1. TlAgTe [P-6m2]: PBEsol volume 29.1 Å³/atom [expt.: TlAgTe (Pnma): volume = 27.44 Å³/atom (diffraction)]
2. full-Heusler HfNi2Sn [Fm-3m]: r2SCAN volume 15.1 Å³/atom [expt.: volume = 15.19 Å³/atom (diffraction)]
3. Hf3STe3Se2 [P1]: rVV10 volume 28.6 Å³/atom
4. Co3Pt6Cu2Ni [C2/m]: r2SCAN volume 13.5 Å³/atom
5. Ge3HfO8 [C2/m, #12]: r2SCAN volume 10.1 Å³/atom
6. Mg2SiGePSb3 [P1, #1]: PBEsol volume 27.8 Å³/atom
7. Ta3TiV2N6 [P-6, #174]: r2SCAN volume 10.4 Å³/atom
8. Sr2CaAu [P4mm, #99]: SevenNet-0 (machine-learned potential) volume 37.7 Å³/atom
9. chalcopyrite AgAlS2 [I-42d]: SevenNet-l3i5 (machine-learned potential) volume 21.7 Å³/atom [expt.: volume = 20.80 Å³/atom (diffraction)]
10. ordered Sn0.5Ge0.5 [Pmna, #53]: PET-OMat-S (machine-learned potential) volume 29.9 Å³/atom
11. Sr4ZnIn [P4/mmm, #123], uniaxial [001] strain of +2.4%: LDA volume 33.7 Å³/atom
12. HfPtCuSi2 [I-4m2, #119]: TM volume 14.7 Å³/atom